DFT results

- SrMnIrAs2 [F222]: SevenNet-0 (machine-learned potential) Θ_D (elastic) 187.8 K
- VIr2Rh [P4/mmm]: PET-OMAD-S (machine-learned potential) B_0 300 GPa
- K4ZnSb2 [R-3m]: PET-MAD-S 1.6 (machine-learned potential) heat of formation -0.59 eV atom⁻¹
- hexagonal CsMgCl3 [P63/mmc]: rSCAN calculated band gap 5.92 eV; vs experimental value: band gap 8.5 eV
- P2Se5 [Fdd2], on the lattice of As2Se5: r2SCAN (remark: without LO-TO splitting) maximum zone-center phonon frequency (no LO-TO splitting) 406 cm^-1
- Cd3BeSeTe3 [R3m]: PET-OMAD-S (machine-learned potential) lowest optical-branch frequency at the BZ center (negative for an imaginary mode) 24.09 cm^-1
- KLi2P [R3m]: LDA CBM effective mass 0.18 m_e
- Ta2NbSi [Ama2]: HSE06 (remark: doubtful: the cell and its end members may not have kept one structure) formation energy referenced to the Pm-3n phases of Nb3Si and Ta3Si -5.657 meV atom⁻¹
- Li2Au2TiS4 [I-42m]: DD-r²SCANH calculated band gap 2.10 eV
- BaBe2PAs [I4mm]: HSEsol calculated band gap 0.65 eV
- CsRbCdZn2O4 [Cm]: r2SCAN average volume per atom 16.8 Å³ per atom
- L12 TiPd3, biaxially strained by -0.75% in the (111) plane: PBEsol ⟨v_F⟩ 2.121 10⁵ m/s, E_strain 2.195 meV atom⁻¹, mean in-plane normal stress in the tension-positive convention -3.314 GPa